Simulation summary

At the r2SCAN level, cubic perovskite strontium ferrate(IV) (space group Pm-3m) shows a volume of 11.2 Å3/atom.

According to r2SCAN, yttrium disulfide (space group C2/m) has a volume of 23.0 Å3/atom.

According to r2SCAN, Mn2Fe3Al4 (space group I4/mmm) (NSP calculation) has a volume of 11.4 Å3/atom.

At the r2SCAN level, Hf2ZrC2 (space group R-3m) shows a volume of 15.2 Å3/atom.

According to r2SCAN, Fe6Zn (space group R-3m) has a volume of 11.9 Å3/atom.

According to r2SCAN, ZnBeGe2N4 (space group I-4) has a volume of 10.2 Å3/atom.

At the r2SCAN+rVV10 level, MgBe2Te3 (space group Cc) shows a volume of 25.7 Å3/atom.

According to r2SCAN+U, columbite iron(II) niobate has a volume of 11.6 Å3/atom. In the lab, it shows a volume of 11.47 Å³/atom (diffraction).

At the PBEsol level, β-Ti3Au (space group Pm-3n) shows a volume of 16.0 Å3/atom. Experiment gives it a volume of 16.54 Å³/atom (diffraction).

At the HSE06+D3 level, C13H7NF4 (space group P-1) shows a volume of 10.6 Å3/atom.

According to r2SCAN, perovskite CaRhO3 (space group Pnma) has a volume of 11.3 Å3/atom.

According to r2SCAN+rVV10, BaBiF5 (space group P21/c) has a volume of 15.9 Å3/atom.

According to r2SCAN+rVV10, ordered ScSe0.25S0.75 (space group R-3m) has a volume of 18.2 Å3/atom.

At the r2SCAN+rVV10 level, ilmenite-type LiAsO3 (space group R-3) shows a volume of 9.3 Å3/atom. As measured, it has a volume of 9.48 Å³/atom (diffraction).

At the r2SCAN level, YPt2Si2 (space group P4/nmm) shows a volume of 17.1 Å3/atom.

According to r2SCAN+rVV10, LaPd2In (space group P63/mmc) has a volume of 21.7 Å3/atom. When it is measured, the volume is 21.84 Å³/atom (293 K, diffraction).